{"compound": "cubic GeMg₂", "method": "r2SCAN", "bulk modulus [GPa]": 56, "expt.": "bulk modulus 54.6 GPa (Voigt average from measured stiffnesses)"}
{"compound": "tetragonal MoO₄Sr", "method": "r²SCAN+U", "bulk modulus [GPa]": 73, "expt.": "bulk modulus 73 GPa (from elastic constants compiled in Landolt-Börnstein)"}
{"compound": "O₅Ta₂", "space_group": "C2/m, #12", "method": "r2SCAN", "bulk modulus [GPa]": 215}
{"compound": "Ge₂Pd", "space_group": "Pnnm, #58", "method": "r2SCAN", "bulk modulus [GPa]": 113}
{"compound": "IrMgRuV", "space_group": "F4̄3m, #216", "method": "r2SCAN", "bulk modulus [GPa]": 226}
{"compound": "Mg₃N₄W", "space_group": "Pmc2₁, #26", "method": "r²SCAN+rVV10", "bulk modulus [GPa]": 134}
{"compound": "Al₁₆La₃Nb₈Th", "space_group": "I4/mmm, #139", "method": "r2SCAN", "bulk modulus [GPa]": 109}
{"compound": "Bi₂Cs₂HgIn", "space_group": "Ibam, #72", "method": "r²SCAN+rVV10", "bulk modulus [GPa]": 18}